Calculated properties

Within r2SCAN, In2Co2Ir2ZrHf [P-4m2] ((001) biaxial strain, ε = -0.8%) is found to have a magnetic moment of 0.26 μB per atom. Within optB88-vdW, Pt2NbSe3Te3 [Cm] (at p = 4 GPa) (remark: doubtful: the average over energy may be far from the value at the Fermi level itself, and can even change the other way) is found to have an electronic DOS in a window of about ±0.2 eV centered on the Fermi energy of 0.516 states/eV per atom. CoNaCs2C6N6 [Fm-3m] ((001) biaxial strain, ε = +1.2%) was studied in HSE06, where its crystal density equals 2.494 g/cc, its mean nearest-neighbour (NN) spacing equals 1.627 Å, its shortest Cs–neighbor distance in the first coordination shell equals 3.898 Å, its longest Cs–X distance (X = first-shell neighbor) equals 4.013 Å and its relative change in the (001) interplanar spacing equals -0.437 %. Within r2SCAN+D3(BJ), HfVBr6 [P-31m] (spins up-up-down) is found to have a maximum local spin moment of 2.445 Bohr magnetons and an energy relative to the ferromagnetically initialized solution of -20.72 meV per V atom. C3H5N3O8 [Cmc21] (biaxially strained by -1.5% in the (001) plane, cell otherwise fixed) was studied in r2SCAN+rVV10 (remark: doubtful), where its hole conductivity effective mass (directional harmonic mean) equals 5.071 mₑ. MoLa4SbSe2 [P2/m] was studied in PBEsol, where its mean atomic volume equals 29.4 Å³/atom. Within HSEsol, ScLuGe2O7 [C2] is found to have a calculated VBM–CBM gap of 5.76 eV. Within r2SCAN, Ti4CN3 [Cmmm] is found to have a length of lattice vector a of 6.028 Å, a cell length b of 8.531 Å, a unit-cell parameter c of 3.011 Å, a crystal density of 5.266 g/cc, a mean nearest-neighbour (NN) spacing of 2.121 Å and a shortest Ti–neighbor distance in the first coordination shell of 2.108 Å. Within LDA, Mo3Se4 [R-3m] (remark: not the ground state; doubtful: it includes the strain energy of another functional's geometry) is found to have a formation energy per atom of 0.28 eV atom⁻¹. Föppl-structure dilithium peroxide (biaxially strained by -4.5% in the (10-10) plane, cell otherwise fixed) was studied in ωB97X, where its calculated minimum direct energy gap equals 10.52 eV, its strain energy equals 29.26 meV/atom and its mean biaxial stress (tension positive) equals -11.23 GPa. In the lab, unstrained LiO (P63/mmc) shows an optical gap of 3.0 eV (powder, 295 K, UV/Vis diffuse reflectance). Nb3HfSi2C6 [P3m1] (lattice fixed to that of HfTi3Si2C6) was studied in HSE06, where its electronic DOS in a window of about ±0.4 eV centered on the Fermi energy equals 0.269 states/eV per atom. ZnPtHfMg [P42/mmc] ((001) biaxial strain, ε = +3.6%) was studied in r2SCAN+rVV10 (remark: doubtful), where its strain energy equals 13.04 meV/atom. InB2As3 [P63mc] was studied in r2SCAN, where its mean atomic volume equals 18.4 Å³/atom. Within PBEsol, Ta4Ir [I4/m] is found to have a single-crystal elastic constant C33 of 343.6 GPa, a single-crystal elastic constant C44 of 89.55 GPa, a polycrystalline Poisson's ratio ν (Hill average) of 0.337, a longitudinal wave speed cL in a polycrystal of 4.478 km/s, a polycrystalline shear wave velocity of 2.222 km/s and a θD from elastic constants of 289.8 K. Within M06-SX, LiRb2AsF6 [Fm-3m] (uniaxial strain ∥ [001]: -3.6%) is found to have a calculated VBM–CBM gap of 6.58 eV. Within Stillinger-Weber (force field), Hg3S2Se [R3m] is found to have a single-crystal elastic constant C44 of 20.00 GPa, a polycrystalline Poisson's ratio ν (Hill average) of 0.341, a longitudinal wave speed cL in a polycrystal of 3.410 km/s, a polycrystalline shear wave velocity of 1.676 km/s and a θD from elastic constants of 189.0 K. Zn4SSe2Te [P-4m2] was studied in PBEsol, where its mean atomic volume equals 22.9 Å³/atom. Within PBEsol, Al5Ag2Ta [I4/mmm] is found to have a single-crystal elastic constant C33 of 128.1 GPa, a single-crystal elastic constant C44 of 58.05 GPa, a polycrystalline Poisson's ratio ν (Hill average) of 0.281, a longitudinal wave speed cL in a polycrystal of 5.157 km/s, a polycrystalline shear wave velocity of 2.847 km/s and a θD from elastic constants of 374.4 K. Within rev-vdW-DF2, Ga2SSe2 [P-3m1] is found to have a crystal density of 5.112 g/cc, a mean nearest-neighbour (NN) spacing of 2.526 Å, a length of lattice vector a of 3.676 Å, a unit-cell parameter c of 9.144 Å and an avg. NN distance at the Ga site (6 neighbors) of 2.593 Å. MgTl2H4 [I4/mmm] was studied in LDA, where its formation energy per atom equals 0.09 eV atom⁻¹. An ultrathin sheet of MoWS3Se (-2% in-plane uniaxial strain perpendicular to the shortest lattice vector) was studied in PET-OMat-S (machine-learned potential), where its strain energy equals 4.349 meV/atom and its uniaxial stress (tension positive) equals -2.348 N/m. cobalt digermanide [C2/m] ((001) biaxial strain, ε = +1%) was studied in LDA, where its electronic DOS in a window of about ±0.2 eV centered on the Fermi energy equals 0.525 states/eV per atom. C3H6NSb [C2/c] (at p = 3 GPa) was studied in r2SCAN+D3(BJ), where its mean atomic volume equals 9.9 Å³/atom. In the lab, C3H6NSb (C2/c) at ambient pressure shows a volume of 12.48 Å³/atom (173 K, diffraction). Cu2HgPbS2Se2 [Fmm2] was studied in SevenNet-0 (machine-learned potential), where its mean atomic volume equals 24.6 Å³/atom. Ru2AgNiAl4 [P4mm] was studied in PET-OMat-S (machine-learned potential), where its wavenumber of the lowest-lying optical phonon at the Brillouin zone centre (negative if imaginary) equals 68.38 cm-1. Within HSE06, dibismuth tetroxide [C2/c] ((001) biaxial strain, ε = +1%) is found to have a calculated VBM–CBM gap of 2.20 eV. Experiment gives unstrained BiO2 (C2/c) an optical gap of 2.0 eV (at an unstated temperature). Within r2SCAN+rVV10, NiOF3 [C2/m] (uniaxial [010] strain of -2.4%, laterally clamped) (remark: doubtful) is found to have a strain energy of 2.817 meV/atom. Within HSE06, HfZrSr2O6 [Fm-3m] (lattice fixed to that of Sr2ZrTiO6) is found to have an electron effective mass of 0.45 mₑ. Within PBEsol, Pb2GeMgTe4 [Cmmm] (at p = 2 GPa) is found to have a mean atomic volume of 28.8 Å³/atom. Within rMS-RPBEl, Ni4Pd3Pt [I4/mmm] is found to have an electronic DOS in a window of about ±0.2 eV centered on the Fermi energy of 1.104 states/eV per atom, a DOS spin polarization near EF of -70.14 % and a maximum local spin moment of 0.881 Bohr magnetons. Within HSE06, HfTi2C [P63/mmc] is found to have a single-crystal elastic constant C33 of 247.7 GPa, a single-crystal elastic constant C44 of 62.24 GPa, a polycrystalline Poisson's ratio ν (Hill average) of 0.278, a longitudinal wave speed cL in a polycrystal of 5.609 km/s, a polycrystalline shear wave velocity of 3.113 km/s and a θD from elastic constants of 416.3 K. Within r2SCAN+D3(BJ), Ga2TeSe [P-3m1] is found to have a formation energy per atom of -0.52 eV atom⁻¹.